formula, space group, method, estimated Stokes shift of Ce³⁺ [eV], estimated width of each of Ce³⁺'s two emission bands at 300 K [meV]
stillwellite-type BO5PSr, -, an estimate of Ce³⁺'s light (r2SCAN+U ΔSCF and a learned potential's force constants), 0.61, 311
As2Ba2O11TeZn2, P21/c, an estimate of Ce³⁺'s light (r2SCAN+U ΔSCF and a learned potential's force constants), 0.41, 251
O6SiSrTe, P312, an estimate of Ce³⁺'s light (r2SCAN+U ΔSCF and a learned potential's force constants), 0.22, 209
BaGe4O9, P321, an estimate of Ce³⁺'s light (r2SCAN+U ΔSCF and a learned potential's force constants), 0.15, 158
C2GdKO6, C2/c, an estimate of Ce³⁺'s light (PBEsol ΔSCF and a learned potential's force constants), 0.27, 221
K3GdI3Br3, R3, an estimate of Ce³⁺'s light (r2SCAN+U ΔSCF and a learned potential's force constants), 0.10, 118
GaLiMgS4Sr, I-4, an estimate of Ce³⁺'s light (r2SCAN+U ΔSCF and a learned potential's force constants), 0.13, 139
olivine-type Ca2Se4Si, -, an estimate of Ce³⁺'s light (r2SCAN+U ΔSCF and a learned potential's force constants), 0.32, 218